Simulation summary

ZrFe4Au (space group F-43m) / EAM (force field) / lowest optical-branch frequency at the BZ center (negative for an imaginary mode): 130.9 cm-1
intermetallic Ti3Pt2Ga (space group P4/mmm, #123) / GGA-PBEsol / formation enthalpy: -0.80 eV atom⁻¹
Pd3TeS3Se2 (space group Cm, #8) / r2SCAN+D3(BJ)+SOC / formation enthalpy: -0.31 eV atom⁻¹
AgCuAl2Te4 (space group I-4), +1% biaxial strain in the (100) plane / GGA-PBEsol / cell volume per atom: 28.5 Å³ per atom
R-Nb2O5 (space group C2/m), -1% uniaxial strain along [001] / PET-OMat-S (machine-learned potential) (remark: without LO-TO splitting) / highest optical phonon frequency at Γ: 786 cm-1 [experiment: unstrained Nb2O5 (N, C2/m): highest zone-centre phonon = 995 cm⁻¹ (298 K)]
intermetallic Ca2LaLu (space group P4mm, #99) / GGA-PBEsol (remark: doubtful) / electrical resistivity at 300 K: 106.4 uOhm cm
Sc3SiC (space group Pm-3m, #221) / SevenNet-l3i5 (machine-learned potential) / Voigt–Reuss–Hill shear modulus: 62.10 GPa / aggregate Young's modulus Y (VRH): 157.5 GPa / elastic constant C11: 247.2 GPa / elastic constant C12: 45.93 GPa / elastic constant C44: 44.47 GPa / polycrystalline Poisson's ratio ν (Hill average): 0.268
aluminum gallium phosphide AlGa3P4 (space group P3m1, #156), +3.6% shear, axes [0001] and [1-100] / PET-MAD-S 1.6+D3(BJ) (machine-learned potential) (remark: without LO-TO splitting) / highest optical phonon frequency at Γ: 459 cm-1
W2MnS4Se2 (space group P3m1, #156) / TASK (remark: not the ground state) / magnetic moment per atom: 0.33 μB/atom
intermetallic BaAgAl2 (space group R-3m, #166) / GGA-PBEsol / DOS within ~0.2 eV of EF: 0.808 states/eV per atom / ⟨vF⟩: 4.060 10⁵ m/s / Voigt–Reuss–Hill shear modulus: 26.14 GPa / aggregate Young's modulus Y (VRH): 65.89 GPa / elastic constant C11: 107.0 GPa / elastic constant C12: 34.43 GPa
Ag2CuGeTe4 (space group I-42m, #121) / r²SCAN / DOS within ~0.2 eV of EF: 0.472 states/eV per atom
anticotunnite Li2O, (001)-plane biaxial strain: +2.4% / r2SCAN+D3(BJ)-ATM / strain energy per atom: 5.075 meV/atom / average in-plane stress (tensile positive): 4.359 GPa
calcium indium vanadium fluoride CaInVF6 (space group P312, #149), ε_[0001] = -0.75%, uniaxial / PET-OMat-S (machine-learned potential) / cell volume per atom: 18.5 Å³ per atom
Ca3STe2 (space group I4/mmm, #139) / HSE / formation enthalpy: -1.93 eV atom⁻¹
intermetallic Au7Sn (space group Fm-3m, #225) / HSE / DOS within ~0.2 eV of EF: 0.269 states/eV per atom
K2ZnSiTe4 (space group I-42m) / N12 / calculated band gap: 1.11 eV
CdSe (space group R3m) / r2SCAN+rVV10 / cell volume per atom: 28.5 Å³ per atom [experiment: CdSe (P63mc): volume = 28.05 Å³/atom (diffraction)]
intermetallic SrInZn2Ga (space group Imm2, #44) / WC / cell volume per atom: 21.4 Å³ per atom
intermetallic HfTiNiW3 (space group R3m, #160) / PET-OMat-S (machine-learned potential) / S-wave velocity of the polycrystalline material: 2.264 km s⁻¹ / elastic Debye temperature θD: 295.6 K
B3As2Sb (space group P3m1, #156), (10-10)-plane biaxial strain: -1.5% / PET-OMat-S (machine-learned potential) / strain energy per atom: 6.259 meV/atom / average in-plane stress (tensile positive): -4.449 GPa
intermetallic NbRuNiCu (space group P-1, #2) / SevenNet-0 (machine-learned potential) (remark: doubtful: it relaxed to a cell whose proportions differ from the given one's by over 8%) / cell volume per atom: 13.9 Å³ per atom
ZrNbCN (space group P4/mmm, #123) / HSE / DOS within ~0.2 eV of EF: 0.300 states/eV per atom / ⟨vF⟩: 9.523 10⁵ m/s
Ga5P4As (space group I-4) / HSE / calculated band gap: 2.22 eV [experiment: GaP0.8As0.2 (alloy, F-43m): band gap = 2.06 eV (polycrystal, indirect, photovoltaic and luminescence)]
ScSbO4 (space group I41/a) / GGA-PBEsol (remark: doubtful: the cell is unstable against strain in DFT) / elastic constant C11: 310.4 GPa / elastic constant C12: 169.7 GPa / elastic constant C13: 75.30 GPa / elastic constant C33: 245.2 GPa / elastic constant C44: 2.53 GPa